First-principles data

| crystal | space group | case | functional | remark | result | experimental value |
|---|---|---|---|---|---|---|
| Na2ScO2F | #164 | - | BEEF-vdW | - | density 3.19 g/cm³ | - |
| PrRuSn | #62 | - | r2SCAN | - | formation energy -0.55 eV/atom | - |
| LaCoSi2 | #63 | - | r2SCAN | - | density 5.88 g/cm³; cohesive energy 5.18 eV/atom; states at Fermi level 0.489 per eV per atom | - |
| (101) ThTcSi surface | #62 | - | RPBE | on (101), nearest to Tc | barrier to splitting gaseous N2 in RPBE 0.02 eV; barrier to splitting adsorbed N2 in RPBE 0.91 eV; transition-state energy for splitting N2 in RPBE 0.02 eV; energy of N2's fragments side by side in RPBE -0.98 eV | - |
| ZnBe2O3 | #44 | - | r2SCAN | - | density 4.43 g/cm³; energy above competing phases 58 meV/atom; cohesive energy 5.40 eV/atom | - |
| LiLa2Ir3 | #166 | - | PBE | - | net magnetic moment 0.00 μB/atom | - |
| Y2RuGa | #123 | - | r²SCAN+rVV10 | - | formation energy -0.53 eV/atom | - |
| GaAs grown at 800 °C with anion share 0.5, incorporating 30% AlAs and 10^18 magnesium atoms per cm³ | - | - | Our DFT code (r²SCAN) | an upper limit | log10 of the compensating charge per cm³ 12 | - |
| Cd(BF4)I | C2 | (001) surface, atoms: as cut, against: CdTe | HSE06, with the vacuum from r²SCAN+rVV10 | - | ionisation energy by HSE06 7.78 eV; electron affinity by HSE06 3.85 eV | - |
| ScTi3Sb | #129 | - | r²SCAN+rVV10 | - | net magnetic moment 0.00 μB/atom | - |
| SiH2Cl2, 160 °C | - | - | B3LYP-D3(BJ) saddle energies with OrbMol vibrations in transition-state theory and a hole-coating simulation | - | log10 of the exposure that coats the hole, in Pa·s 1.67 | - |
| MgIrGe | #62 | - | PBEsol | - | volume 16.2 Å³/atom | - |
| PbFCl-type CaHCl | - | - | HSE06 | - | computed band gap 4.97 eV | - |
| CN/3C-SiC(111) (Si face, ε = −2.3%) | - | - | Our DFT code (r²SCAN) | - | ionisation potential 10.7 eV; electron affinity 9.17 eV | - |
| (2-1-13) Chevrel-phase TlMo6Se8 surface | - | - | r2SCAN | - | surface energy 0.36 J/m2 | - |
| LaRhAs | I41md | - | PBE | - | volume 22.3 Å³/atom | volume 21.84 Å³/atom (diffraction) |
| Zr3Mo2Si3 | #193 | - | r2SCAN | - | density 6.72 g/cm³; energy above competing phases 73 meV/atom; cohesive energy 6.04 eV/atom; states at Fermi level 0.38 per eV per atom | - |
| Hf2TcOs | Fm-3m | - | r2SCAN | - | volume 17.1 Å³/atom | - |
| LiGe2N3 | Cmc21 | - | DD-RSH-CAM with spin-orbit coupling | - | computed band gap 5.07 eV | band gap 3.9 eV (powder, diffuse reflectance) |
| AcPt2Si2 | C2/m | - | r2SCAN | - | formation energy -1.04 eV/atom | - |
| NaErCdF6 | #143 | element: Na, temperature: 600, vacancies: 2 | PET-OMat corrected by r²SCAN, by classical dynamics | - | log ionic conductivity of Na (or its upper limit) at 600 K with 2% of its sites empty -0.94 log₁₀ of S/cm; activation energy of Na's diffusion with 2% of its sites empty, in dynamics under a potential corrected by DFT 0.18 eV | - |
| Sc2BI2 | #166 | - | optB86b-vdW | - | net magnetic moment 0.00 μB/atom | - |
| (100) PbGeS2 surface | #2 | - | r²SCAN+rVV10 | - | surface energy 0.31 J/m2 | - |
| LiPb2F5 | #12 | - | HSE06 | - | computed band gap 5.17 eV | - |
| LiAlO2 | #164 | - | r2SCAN | - | net magnetic moment 0.00 μB/atom | - |
| NaBOTe | Cmc21 | - | r²SCAN+rVV10 | - | volume 22.3 Å³/atom | - |
| CuNb2PS2 | P63mc | element: Cu, temperature: 600, vacancies: 0 | PET-MAD corrected by r²SCAN, by classical dynamics | - | activation energy of Cu's diffusion in the perfect crystal, in dynamics under a potential corrected by DFT 0.26 eV | - |
| fourfold-coordinated vacancy adjacent to one Mg dopant in polar HfO2 at Δμ(O) = −2 eV | - | - | VASP (HSE06 single points, Freysoldt) | - | depth of the first electron 1.92 eV; relaxation energy of the first electron 1.30 eV | - |
| Ca/CdS(1 ML)/InP(110) | - | - | Our DFT code (LDA) | - | electron barrier 0.196 eV; work of separation 1.29 J/m² | - |
| Cu2O doped to 10^17.7 cm⁻³ with sodium, grown at 650 °C in 10^0 bar of hydrogen with the anion chemical potential a fraction 0.5 of the way from the anion-poor to the anion-rich limit, and subsequently annealed at 500 °C | - | - | Our DFT code (r²SCAN) | hydrogen from H2 or its compound with the anion, whichever gives it the lower chemical potential | log10 of the compensating charge per cm³ 14.23 | - |
| BaPd2Ga2 | #14 | - | r2SCAN | - | net magnetic moment 0.00 μB/atom | - |
| K2PtAs2 | #63 | - | r²SCAN+rVV10 | - | density 5.15 g/cm³; energy above competing phases 8 meV/atom; cohesive energy 3.41 eV/atom | - |